Computed values

At the DFT (PBEsol) level, chalcopyrite cadmium silicon diarsenide shows a lattice constant a of 5.874 Å and a lattice constant c of 10.968 Å. Experimentally, it has a = 5.885, c = 10.881 Å (chalcopyrite, 298 K). According to BLYP, defect chalcopyrite mercury selenogallate has a formation energy of -0.46 eV per atom. According to vdW-DF-cx, chalcopyrite cadmium tin diarsenide has an isotropic shear modulus of 22.9 GPa, an isotropic Young's modulus of 60.2 GPa, an isotropic Poisson's ratio of 0.312, an elastic constant C11 of 73.0 GPa, an elastic constant C12 of 43.7 GPa and an elastic constant C13 of 43.9 GPa. As measured, it has a Young's modulus of 75 GPa. According to DFT (LDA), intermetallic HfAu [P4/nmm, No. 129] has a volume of 18.3 Å³ per atom. According to BEEF-vdW, with its ensemble's spread, β-uranyl oxide has a formation energy of -2.98 eV per atom. Experimentally, it has a formation enthalpy of -1220 kJ/mol, or -3.161 eV/atom (β). At the hybrid DFT (HSE06) level, caesium bismuth bromide perovskite shows a theoretical band gap of 3.33 eV. Experimentally, Cs3Bi2Br9 (P-3m1) has a band gap of 2.56 eV (undoped). At the r2SCAN+rVV10 level, Bi2I4O13 [P212121] shows a formation energy of -0.68 eV per atom. According to r2SCANh, Ca4LaO(BO3)3 (LaCOB) [Cm, No. 8] has a theoretical least direct gap of 5.82 eV. According to DFT (r2SCAN), CuSiO3·H2O [R-3, No. 148] has a bulk modulus of 100 GPa. At the hybrid DFT (HSE06) level, hcp yttrium [P63/mmc, No. 194] shows a volume of 34.0 Å³ per atom. In experiments on it, the volume is 33.79 Å³/atom (diffraction). According to DFT (r2SCAN), titanium tin carbide MAX phase [P63/mmc, No. 194] has a lattice constant a of 3.167 Å and a lattice constant c of 13.723 Å. When Ti2SnC (P63/mmc) is measured, a = 3.16, c = 13.68 Å. According to r2SCAN+D3, rock-salt RbI [Fm-3m] has an elastic constant C33 of 31.5 GPa, an elastic constant C44 of 2.8 GPa and an elastic constant C66 of 2.8 GPa. Measurements on it find a C44 of 2.78 GPa (NaCl structure, single crystal, 298 K, adiabatic, ultrasonic).